DFT results

1. titanium orthosilicate (TiSiO4) [Cmmm], (100) slab, 9.4 Å thick film: DFT (PBE) ionization potential 7.5 eV
2. tetragonal strontium titanate [I4/mcm], (100) slab, 5.5 Å thick film: HSE06 hybrid DFT ionization potential 6.5 eV; vs observed: SrTiO3 (cubic perovskite, Pm-3m): ionisation energy 7.5 eV ((001) face, photoelectron spectroscopy)
3. Al3AsSb2 [Imm2], (010) surface, 19.0 Å film: PBE0@PBE ionization potential 5.6 eV
4. SiGe [Pmma], (001) slab, H-terminated 22.2 Å slab: rSCAN ionization potential 4.7 eV
5. t-zirconia, (100) slab, 16.3 Å thick film: DFT-LDA ionization potential 6.0 eV
6. rutile rhodium dioxide, (001) slab, 6.2 Å thick film: DFT (PBE) ionization potential 5.5 eV
7. MgIn2TiN4 [P-6m2], (11-20) slab, 3.5 Å thick film: DFT (PBEsol) ionization potential 4.2 eV
8. BaSnF4 [P4/nmm], sheet, 2 layers: PBE+D3(BJ) ionization potential 5.6 eV
9. rh-indium oxide, (0001) slab, 9.7 Å thick film: DFT (PBEsol) ionization potential 6.6 eV; vs observed: In2O3 (Ia-3): ionisation energy 8.15 eV
10. zinc-blende CdS [F-43m], (110) surface, 6.2 Å film: r2SCAN meta-GGA ionization potential 6.1 eV; vs observed: CdS (phase not stated): ionisation energy 6.7 eV (single crystal, (110) face, 1x1 surface)
11. BaAgBi [P63/mmc], (11-20) slab, 9.8 Å thick film: HSE06 hybrid DFT ionization potential 3.8 eV
12. SiHfO4 [P4/nbm], (100) slab, 10.1 Å thick film: HSE06@PBE ionization potential 8.8 eV
13. LiBGeO4 [I-4], (100) slab, 11.4 Å thick film: RPBE ionization potential 7.0 eV
14. SnSiO4 [I-4], (100) slab, 7.9 Å thick film: HSEsol ionization potential 9.7 eV
15. SnSeO4, atomically thin sheet: DFT (PBEsol) ionization potential 7.9 eV
16. lithium indium oxide (LiInO2) [I41/amd], (110) slab, 4.6 Å thick film: HSE06@PBE ionization potential 6.2 eV